Computed values

crystal & space group & case & functional & remark & result & observed \\
\hline
YSn3 & P4/mmm & - & GGA-PBEsol & - & crystal density 7.380 g/cm3; average nearest-neighbor distance ⟨d$_{NN}$⟩ 3.264 Å; unit-cell parameter a 4.616 Å; lattice parameter c 4.701 Å; mean distance between the yttrium site and the 12 closest atoms 3.284 Å & - \\
InSbSSe$_2$ & P3m1, No. 156 & -1% uniaxial strain along [11-20] & PET-OMAD-S+D3(BJ) (machine-learned potential) & - & strain energy 0.540 meV atom⁻¹; uniaxial stress (tension positive) -0.747 GPa & - \\
Ga$_6$AlN$_2$As$_5$ & Cm, No. 8 & - & r²SCAN & - & mean distance between the arsenic site and the 4 closest atoms 2.413 Å & - \\
MnPt2Li & Fm-3m & - & MACE-MPA-0 (machine-learned potential) & not the ground state & volume per atom 14.0 Å³ per atom & - \\
Nb$_2$MoWPt$_2$Al$_{10}$ & Fmm2, No. 42 & at 10 GPa & WC & - & DOS within ~0.4 eV of E$_F$ 0.426 states/eV per atom & - \\
MnPd8 & I4/mmm & spins alternating (001) planes & HSE12s & - & net magnetization 0.00 Bohr magnetons per atom & - \\
SnTe$_3$ & P4/nmm, No. 129 & - & HSE06 & - & elastic stiffness c33 49.93 GPa; elastic stiffness c44 5.43 GPa; polycrystalline Poisson's ratio ν (Hill average) 0.356 & - \\
wolframite-type MnMoO$_4$ & P2/c, No. 13 & -1.5% biaxial strain in the (001) plane & MACE-MPA-0 (machine-learned potential) & - & volume per atom 11.9 Å³ per atom & unstrained MnMoO4 (C2/m): volume = 14.23 Å³/atom (diffraction) \\
rocksaline MgWN$_2$ & - & +1% biaxial strain in the (0001) plane & HSE06 & - & calculated smallest direct gap 2.398 eV; hole effective mass (harmonic mean over directions) 0.350 m0; strain energy 4.645 meV atom⁻¹; mean biaxial stress (tension positive) 7.682 GPa & - \\
Pd$_2$B & I4/mcm, No. 140 & on the lattice of Co2B & GGA-PBEsol & - & DOS within ~0.4 eV of E$_F$ 0.318 states/eV per atom; G$_H$ 197.9 GPa; VRH Young's modulus 554.3 GPa; elastic stiffness c11 1194 GPa; elastic stiffness c12 861.0 GPa; elastic stiffness c13 753.3 GPa & - \\
W$_2$Mo$_2$Ni & P1, No. 1 & - & r²SCAN & - & maximum first-shell W–neighbour separation r$_{max}$ 3.203 Å & - \\
YUO4 & P4/mmm & +1.6% biaxial strain in the (001) plane & HSE06 & doubtful & calculated band-gap energy 0.00 eV & - \\
Ba$_3$OS$_2$ & P$\bar{3}$m1, No. 164 & P-3m1 order with 17% unlike pairs & LDA & doubtful: it includes the strain energy of another functional's geometry & E − E(P$\bar{3}$m1 order, 33% unlike pairs) -0.741 meV atom⁻¹ & - \\
Cu$_5$PO$_4$Te & P4/nmm, No. 129 & - & MACE-MPA-0 (machine-learned potential) & - & heat of formation -0.88 eV/atom & - \\
Hf$_2$MnIn & P4/mmm, No. 123 & - & r²SCAN & - & DOS within ~0.2 eV of E$_F$ 0.318 states/eV per atom; mean magnitude of the group velocity on the Fermi surface 3.355 10⁵ m/s; G$_H$ 59.36 GPa; VRH Young's modulus 155.1 GPa; elastic stiffness c11 243.3 GPa; elastic stiffness c12 70.06 GPa & - \\
Co$_3$Sn$_2$AgIn$_2$ & R3m, No. 160 & - & BEEF-vdW & doubtful: it includes the strain energy of another functional's geometry & heat of formation 0.21 eV/atom & - \\
K$_2$ZrTaO$_6$ & Fm$\bar{3}$m, No. 225 & +2.25% biaxial strain in the (001) plane, other dimensions held & LDA & - & calculated band-gap energy 0.00 eV & - \\
SrPb4Se4S & Immm & -3% biaxial strain in the (100) plane & HSE06 & - & calculated band-gap energy 0.99 eV & - \\
C17H13F3O5S & P-1 & - & rVV10 & - & volume per atom 10.1 Å³ per atom & volume = 10.85 Å³/atom (273 K, diffraction) \\
MgZnAsH & R$\bar{3}$m, No. 166 & - & r²SCAN & - & volume per atom 15.4 Å³ per atom & - \\
La$_4$Ir$_3$Ge & Pmm2, No. 25 & at 6 GPa & vdW-DF-C09 & - & calculated band-gap energy 0.00 eV & - \\
RuVCoGa & F$\bar{4}$3m, No. 216 & - & MACE-MPA-0 (machine-learned potential) & without LO-TO splitting & top zone-centre optical mode 235 cm^-1 & - \\
NiTiO$_3$ & R3, No. 146 & - & HSE06 & doubtful: it includes the strain energy of another functional's geometry & heat of formation -2.51 eV/atom & NiTiO3 (R-3): formation enthalpy = -1202.4 kJ/mol, or -2.4924 eV/atom (298 K) \\
In$_2$GaAl$_5$N$_8$ & Cm, No. 8 & - & r²SCAN & - & heat of formation -1.06 eV/atom & - \\
HfZn$_3$AlGa$_2$ & P1, No. 1 & - & r²SCAN & - & crystal density 7.240 g/cm3; average nearest-neighbor distance ⟨d$_{NN}$⟩ 2.745 Å; unit-cell parameter a 5.528 Å; lattice parameter b 5.672 Å; lattice parameter c 9.545 Å & - \\
Ti$_7$Cu & I4/mmm, No. 139 & - & PET-OMat-S (machine-learned potential) & - & heat of formation 0.02 eV/atom & - \\
CoPdNi$_2$Si$_4$ & Pm, No. 6 & +3% biaxial strain in the (001) plane & r²SCAN & - & maximum first-shell Si–neighbour separation r$_{max}$ 2.863 Å; lattice strain perpendicular to the (001) planes -2.588 % & - \\
Ta$_5$Al & C2/m, No. 12 & at 9 GPa & LDA & - & calculated band-gap energy 0.00 eV & - \\
In$_2$AgAu$_3$Sn$_3$ & P3m1, No. 156 & +2.25% shear strain between [11-20] and [0001] & r²SCAN+SOC & doubtful & DOS within ~0.2 eV of E$_F$ 0.292 states/eV per atom & - \\
3R-CuInO$_2$ & - & +4.5% shear strain between [1-100] and [11-20] & optB86b-vdW & doubtful & hole effective mass (harmonic mean over directions) 2.059 m0 & - \\
Li$_3$BrI$_2$ & Imm2, No. 44 & - & LDA & - & K$_0$ 19 GPa & - \\
C$_{19}$H$_{14}$F$_6$N$_2$ & P$\bar{1}$, No. 2 & at 1.5 GPa & r²SCAN+D3(BJ) & doubtful: the cell isn't fully relaxed & calculated smallest direct gap 1.855 eV & - \\